First-principles data

Hf2N2Se in P-3m1, on the lattice of Hf2N2S; TPSS; hole eff. mass (directional harmonic avg.) 0.386 m_e
HfSnS4, two-dimensional crystal; MACE-MPA-0 (machine-learned potential); formation enthalpy -0.94 eV atom⁻¹
HfSiC2 in P3m1, P3m1 order with 12% unlike pairs; DFT (PBE); calculated bandgap 0.70 eV
TiNb in I4_1/amd; DFT (PBEsol); V/N 16.9 A^3/atom
MnPtSb in P4_2/mmc; MACE-MPA-0 (machine-learned potential); V/N 20.6 A^3/atom; vs experiment: MnPtSb (F-43m): volume 19.86 Å³/atom (diffraction)
ScLuO3 in P3m1; DFT-LDA; calculated bandgap 3.48 eV
LaBiAl2O6 in P4/nbm; hybrid DFT (HSE06); calculated bandgap 4.09 eV
LaAlSe3 in R-3c; DFT (PBEsol); V/N 23.3 A^3/atom
PbAl2HfO6 in R32; TPSS; hole eff. mass (directional harmonic avg.) 1.266 m_e
ordered Mg0.75Zn0.25O in C2/m, +1.5% biaxial strain in the (001) plane, other dimensions held; rigid-ion Morse (force field) (remark: without LO-TO splitting); top zone-centre optical mode 669 cm⁻¹
ordered Ge0.875Si0.125 in P3m1; DFT (PBE); V/N 23.4 A^3/atom
rock salt AgCl, +1% biaxial strain in the (001) plane; GW (G0W0@LDA); calculated bandgap 2.28 eV; vs experiment: unstrained AgCl (Fm-3m): band gap 3.25 eV
VSnS3Se in P3m1; DFT (PBEsol); net magnetization 0.18 μB per atom
InGa2Al2As5 in Imm2; SevenNet-l3i5 (machine-learned potential); V/N 24.9 A^3/atom
EuSnNSb in P3m1; DFT (r2SCAN); average vF 3.849 10⁵ m/s; maximum spin magnetic moment on a single atom 6.544 Bohr magnetons
B3P2As in I-4m2, +0.5% uniaxial strain along [100]; GFN1-xTB (tight binding); hole eff. mass (directional harmonic avg.) 0.222 m_e; elastic strain energy 0.312 meV/atom; uniaxial stress (tension positive) 1.603 GPa
La2LuAlO6 in C2/m; DFT (r2SCAN); calculated Eg^dir 4.405 eV
Nb2Se3 in P2_1/m, -1% biaxial strain in the (001) plane; DFT (PBE); V/N 20.3 A^3/atom; vs experiment: unstrained Nb2Se3 (P21/m): volume 20.02 Å³/atom (diffraction)
SrPbTi2O6 in Pmm2; DFT (r2SCAN); lattice constant a 3.895 Å; lattice parameter b 7.807 Å; c-axis length 4.067 Å; volumetric mass density 6.532 g cm⁻³; avg. NN distance rNN 2.018 Å; smallest first-neighbour distance of oxygen 1.796 Å
Pb2ZrTiO6 in P4mm; DFT (PBEsol); volumetric mass density 7.965 g cm⁻³; avg. NN distance rNN 2.035 Å; lattice constant a 5.629 Å; c-axis length 4.273 Å; shortest distance between lead and a neighbouring atom 2.515 Å
Al3Ni2 in R-3m, +1% biaxial strain in the (11-20) plane; DFT (PBEsol); V/N 13.5 A^3/atom
Ce2ZrO6 in P-3m1; DFT (PBE) (remark: doubtful); CBM effective mass 3.36 m_e
LaCo2As2 in I4/mmm; DFT (PBEsol); volumetric mass density 8.098 g cm⁻³; avg. NN distance rNN 2.495 Å; lattice constant a 4.032 Å; c-axis length 10.26 Å; As-site bond length averaged over the 4 nearest neighbours 2.324 Å; vs experiment: a = 4.054 Å (295 K, powder X-ray diffraction)
WMoC in P3m1, -3% uniaxial strain along [1-100]; DFT (PBEsol); N(E) within ~0.2 eV of EF 0.478 states/eV per atom; average vF 6.572 10⁵ m/s; elastic strain energy 15.97 meV/atom; uniaxial stress (tension positive) -13.09 GPa
AuNiSn2 in P-31m; DFT (PBE) (remark: doubtful); N(E) within ~0.4 eV of EF 0.442 states/eV per atom
Mg2CdZnS4 in P4/mmm; r²SCAN+rVV10; V/N 17.9 A^3/atom
EuGaO3 in C2/m; SevenNet-l3i5 (machine-learned potential); lowest zone-centre optic mode frequency (negative when imaginary) 86.83 cm⁻¹
Pb6OSe5 in C2/m; DFT (PBE); hole eff. mass (directional harmonic avg.) 0.139 m_e
WMo2 in P-3m1; DFT (r2SCAN); N(E) within ~0.2 eV of EF 0.495 states/eV per atom; average vF 8.141 10⁵ m/s
Ge7Si5 in P3m1, -3% biaxial strain in the (10-10) plane; DFT (r2SCAN); V/N 20.6 A^3/atom
Pb5C4Ge in Imm2; TPSS (remark: doubtful: it includes the strain energy of another functional's geometry); formation enthalpy 1.26 eV atom⁻¹
Fe7Ni in P-6m2, -1% uniaxial strain along [0001]; DFT (PBEsol); lattice constant a 2.436 Å; c-axis length 15.38 Å; volumetric mass density 9.450 g cm⁻³; avg. NN distance rNN 2.368 Å; smallest first-neighbour distance of iron 2.352 Å; longest center-to-vertex distance in the Fe coordination polyhedron 2.439 Å